{"compound": "tetragonal SnZnTi6", "space_group": "P4/mmm, #123", "method": "PBEsol", "density of states within about 0.4 eV of the Fermi level [states/eV per atom]": 1.201, "energy of mixing from Ti3Sn and Ti3Zn in the Pm-3m structure [meV/atom]": -6.845}
{"compound": "orthorhombic Ga2Rh2Sr", "space_group": "Fddd, #70", "system": "(010) slab, 7.8 Å film", "method": "PET-OMat-S (machine-learned potential)", "surface energy [J/m2]": 1.15}
{"compound": "Cr2B", "space_group": "Fddd", "system": "(010) surface, 7.3 Å film", "method": "PBEsol", "calculated band gap [eV]": 0.00, "measured": "bulk Cr2B (Fddd): band gap 0 eV (a metal, no gap)"}
{"compound": "tetragonal SnSi3O8", "space_group": "P-4m2, #115", "method": "LAK", "remark": "doubtful: it includes the strain energy of another functional's geometry", "formation energy [eV/atom]": -2.62}
{"compound": "hexagonal NiGe", "space_group": "P6/mmm, #191", "system": "(10-10) slab, 10.0 Å film", "method": "PBEsol", "work function [eV]": 4.72}
{"compound": "orthorhombic VTaB3", "space_group": "Cmcm, #63", "method": "r2SCAN", "lattice constant a [Å]": 3.192, "lattice constant b [Å]": 18.71, "lattice constant c [Å]": 3.047}
{"compound": "triclinic Zr2Hf2C3", "space_group": "P-1, #2", "system": "v_C (q = 0) (next to 4 Hf and 2 Zr), 28-atom cell", "method": "r2SCAN", "mean outward shift of the defect site's first shell of neighbours [Å]": 0.080, "largest shift of a host atom [Å]": 0.093}
{"compound": "rhombohedral Bi2S3", "space_group": "R-3c, #167", "method": "PBEsol", "volume [Å³/atom]": 27.2, "measured": "Bi2S3 (Pnma): volume 25.36 Å³/atom (diffraction)"}
{"compound": "triclinic Sc6Si2Te3Se", "space_group": "P-1, #2", "system": "Te_Sc (q = 0) (next to 1 Se, 2 Si and 3 Te), 36-atom cell", "method": "rev-vdW-DF2", "density of states within about 0.4 eV of the Fermi level [states/eV per atom]": 0.379}
{"compound": "RbK2H2F", "space_group": "I4/mmm", "method": "PBEsol", "volume [Å³/atom]": 21.9}
{"compound": "PdNiAuIn2", "space_group": "P3m1", "method": "HSE06", "density of states within about 0.2 eV of the Fermi level [states/eV per atom]": 0.360}
{"compound": "orthorhombic GaPbBO4", "space_group": "Pnma, #62", "system": "v_B (q = 0), 28-atom cell", "method": "PBEsol", "net spin moment of the cell [μB]": 2.995, "largest spin moment on one atom [μB]": 0.622}